Computed values

We ran BLYP on ordered GeSe0.25Te0.75 in Cm, No. 8 and found that its calculated largest Eg near the Fermi energy is 0.658 eV and its calculated highest occupied to lowest unoccupied eigenvalue gap is 0.658 eV.
We ran BEEF-vdW on a neutral S vacancy in Li2PbSnS2Se2 in C2 (32-atom cell, from the pure elements) (remark: doubtful: it includes the strain energy of another functional's geometry) and found that its E_form is 1.41 eV.
When S_Si in β-Mg2Si (sublattice concentration 1/16) is calculated with PBEsol, the calculated highest occupied to lowest unoccupied eigenvalue gap is 0.000 eV.
We ran HSE06 on LiCdPSe4 in I-4, No. 82 and found that its calculated Eg (direct) is 3.176 eV.
When Cu2Fe2Co2SnGe3 in Pmm2 is calculated with AM05 (remark: doubtful: it includes the strain energy of another functional's geometry), the formation enthalpy is -0.17 eV per atom.
We ran r2SCAN on Cr_Mn in scandium manganese rhodium boride (Sc2MnRh5B2) in P4/mbm, No. 127 (sublattice concentration 1/4) (remark: not the ground state) and found that its N(E) within ~0.4 eV of EF is 0.396 states/eV per atom, its spin polarization near the Fermi level is 32.28 %, its total magnetic moment per cell is 15.71 μ_B and its maximum site-projected spin moment is 4.057 μ_B.
We ran HSE06 on Ga_Hg (site 6 of 7) in Hg7Se3Te4 in Cm, No. 8 (sublattice concentration 1/21) and found that its calculated highest occupied to lowest unoccupied eigenvalue gap is 0.000 eV.
We ran r2SCAN on neutral In_Pd in intermetallic Pd2ZnIn in P4/mmm, No. 123 (periodic cell with 32 atoms) and found that its mean radial displacement of the defect's first coordination shell (positive outward) is 0.045 Å and its displacement d_max of the most displaced host atom is 0.178 Å.
We ran r2SCAN on neutral Tl_i in intermetallic CsNaTlBi in R3m, No. 160 (periodic cell with 32 atoms) and found that its displacement d_max of the most displaced host atom is 0.440 Å.
We ran rMS-RPBEl on a neutral Au-on-Mn antisite in MnAu5Al in P4/mmm (28-atom cell, from the pure elements) (remark: doubtful: it includes the strain energy of another functional's geometry) and found that its E_form is 0.89 eV.
When the intermetallic MoRu2Co (11-20) surface in P-6m2, No. 187 (5.4 Å thick layer) is calculated with HSE06, the magnetic moment per atom is 0.99 μ_B/atom.
We ran HSE06 on Cd2HfSnO6 in R3 and found that its calculated largest Eg near the Fermi energy is 3.612 eV and its calculated highest occupied to lowest unoccupied eigenvalue gap is 3.612 eV.
When copper manganese gallium selenide (CuMn4GaSe8) in I-4m2, No. 119 is calculated with PBEsol, the unit-cell parameter a is 7.330 Å and the lattice parameter c is 10.37 Å.
We ran LDA on the intermetallic Y2Pd2Cu3 (1 0 0) surface in C2/m, No. 12 (13.3 Å thick layer) (remark: doubtful: it includes the strain energy of another functional's geometry) and found that its surface energy per unit area is 1.69 J/m2.
When the (11-20) surface of YSc2N in R-3m (8.1 Å film) is calculated with LDA (remark: doubtful: it includes the strain energy of another functional's geometry), the surface energy per unit area is 1.66 J/m2.
We ran r2SCAN+SOC on the Pt (1 1 0) surface in I4/mmm, No. 139 (11.9 Å thick layer) and found that its work function Φ is 5.61 eV. In the lab, Pt (Fm-3m) shows a work function of 5.4 eV ((110) face).